| crystal | symmetry | system | method | remark | result | experimental value |
|---|---|---|---|---|---|---|
| wurtzite cadmium telluride | P6_3mc | -0.8% biaxial strain in the (0001) plane | r2SCAN+rVV10 | - | average volume per atom 34.4 Å³ per atom | unstrained CdTe (F-43m): volume = 34.01 Å³/atom (diffraction) |
| KBiHf2Se6 | P4/mmm | - | PBE | - | average volume per atom 28.4 Å³ per atom | - |
| YAP (yttrium orthoaluminate) | - | - | r²SCAN | - | theoretical smallest valence-to-conduction band gap at the same k-point 6.259 eV | - |
| GaInN2 | R-3m | -1.2% biaxial strain in the (0001) plane | GFN1-xTB (tight binding) | - | strain energy 2.319 meV/atom; average in-plane stress (σ_xx + σ_yy)/2 (tensile > 0) -2.497 GPa | - |
| iron platinum | Pm-3m | - | PBE | not the ground state | mean density of states in a window of roughly ±0.2 eV centred on E_F 1.340 states/eV per atom; spin polarization near the Fermi level -81.30 %; highest spin magnetic moment among all atomic sites 3.021 μ_B | FePt (CuAuI type, P4/mmm): ordered moment = 2.8 μB (for Fe, 300 K, atomically ordered) |
| PZT 50/50 | I4mm | +0.75% biaxial strain in the (001) plane | PBEsol | - | ε_zz (z normal to the (001) plane) -0.938 % | - |
| In2Ga3AlSb6 | Cm | +2.4% shear strain between [010] and [100] | r²SCAN | - | theoretical VBM–CBM gap 0.00 eV | - |
| gamma-TiCu | P4/nmm | +0.75% biaxial strain in the (110) plane | PBEsol | - | ε_zz (z normal to the (110) plane) -0.566 % | - |
| 2H-silicon | - | +1% uniaxial strain along [1-100], other dimensions held | PBEsol | - | lowest optical phonon frequency at Γ (imaginary shown as negative) 95.02 cm-1 | - |
| Bi3SbTe6 | Pm | +1.2% uniaxial strain along [100] | rev-vdW-DF2 | - | strain energy 0.705 meV/atom; tension-positive uniaxial stress 0.552 GPa | - |
| IrCo | R-3m | +0.5% biaxial strain in the (0001) plane | PBEsol | - | average volume per atom 12.5 Å³ per atom | - |
| 4H-SiC | P63mc | +2.4% uniaxial strain along [1-100], other dimensions held | LDA | doubtful: the result may have an error that comes from the set-up or the analysis | CBM effective mass 0.34 m0 | unstrained SiC (4H, P63mc): electron mass = 0.36 m_e (conductivity) |